Computed values

We ran r²SCAN on a neutral O monovacancy in CoAuO2 (#166) (28-atom cell) and found that its calculated widest gap near the Fermi level is 0.737 eV and its calculated gap between filled and empty levels is 0.737 eV.
We ran r²SCAN on GaCu2AgSc4 (10-10) (#166) (6.7 Å film) and found that its mean distance to the nearest neighbour is 2.716 Å, its distance between the film's outermost nuclei is 5.476 Å and its shortest distance between two atoms is 2.561 Å.
We ran PBEsol on a neutral S monovacancy in a sheet of germanium monosulfide (GeS) (32-atom cell) (remark: doubtful) and found that its electron affinity is 4.52 eV.
When Zr4Ag4Si3Ge5 (I4mm) is calculated with PET-OMAD-S (machine-learned potential), the shear modulus (Hill average) is 64.75 GPa, the Young's modulus (Hill average) is 163.9 GPa, the highest zone-centre vibration of the computed cell is 325.1 cm⁻¹, the energy of mixing from ZrAgGe2 and ZrAgSi2 in the P4/nmm structure is 7.818 meV/atom, the Poisson's ratio (Hill average) is 0.266 and the longitudinal speed of sound in a polycrystal is 5.196 km/s.
When MnFe4CoNi2 (P2/m) is calculated with vdW-DF2 (remark: doubtful), the density of states within about 0.4 eV of the Fermi level is 1.257 states/eV per atom, the spin polarisation near the Fermi level is 1.55 % and the largest spin moment on one atom is 2.103 μB.
We ran PBEsol on RbCsSb2S4 (100) (#5) (19.7 Å film) and found that its calculated smallest direct gap is 1.711 eV.
When B on the N site (site 2 of 3) in VTi3CN3 (#160) (1 in 12) is calculated with HSE03, the density of states within about 0.4 eV of the Fermi level is 0.343 states/eV per atom.
We ran r²SCAN on NbNaCs2OF5 (#107) and found that its lattice constant a is 6.320 Å and its lattice constant c is 8.741 Å.
When Mg on the Ti site in NbTiGe (#129) (1 in 8) is calculated with r2SCAN+rVV10, the density of states within about 0.4 eV of the Fermi level is 0.669 states/eV per atom.
When the (0001) surface of α-Ga2O3 (R-3c) (6.7 Å film) is calculated with LDA, the ionization energy is 7.52 eV.
We ran mBEEF on AgPt (110) (#129) (3.9 Å film) (remark: doubtful) and found that its density of states within about 0.2 eV of the Fermi level is 1.032 states/eV per atom.
We ran OFR2 on Pd2SrSb (#62) and found that its calculated band gap is 0.00 eV.
We ran PBEsol on GaRuFe (#6) (remark: doubtful: it relaxed to a cell whose proportions differ from the given one's by over 8%) and found that its net moment is 0.43 μB/atom.
We ran PET-MAD-S 1.6 (machine-learned potential) on CoSrO6At (#149) (remark: without LO-TO splitting) and found that its top optical phonon is 622 cm-1.
When Zr4Pt4SnGeSi2 (Pm) is calculated with HSE06, the elastic Debye temperature is 337.5 K.
When SnPo (110) (#216) (12.7 Å film) is calculated with PET-MAD-S 1.6 (machine-learned potential) (remark: doubtful: the cells may differ in a second way, such as a distortion that only some of them made, so their differences needn't come from the stated change), the surface energy is 0.12 J/m2.
When Br substituting for Cl (site 2 of 2) in Rb4AuICl2 (P2/m) (1 in 8) is calculated with vdW-DF2 (remark: doubtful: it includes the strain energy of another functional's geometry), the substitution energy is 0.30 eV.
When BiY2SbO8 (010) (#65) (7.2 Å film) is calculated with r²SCAN, the calculated band gap is 1.24 eV.
We ran PBEsol on Ta on the In site in copper indium telluride (CuInTe2) (#122) (1 in 8) and found that its calculated gap between filled and empty levels is 0.000 eV.
When barite-type potassium tetrafluoroborate is calculated with PET-MAD-S 1.6 (machine-learned potential), the volume is 13.4 Å³/atom. In experiments on it, the volume is 13.90 Å³/atom (diffraction).
When a neutral H monovacancy in a sheet of H3OBr (35-atom cell) is calculated with r2SCAN+D3(BJ)-ATM, the calculated widest gap near the Fermi level is 4.534 eV and the calculated gap between filled and empty levels is 1.107 eV.
When Ru2MnTa3 (110) (#123) (6.4 Å film) is calculated with MACE-MPA-0 (machine-learned potential), the surface energy is 2.16 J/m2.
When a (001) film of CaRuO3 (about 8 Å thick, with S for the outermost O) is calculated with HSE06, the largest spin moment on one atom is 1.034 μB.
When the (110) surface of Fe5Pt4Pd (P2/m) (6.9 Å film) is calculated with HSE06, the calculated band gap is 0.00 eV.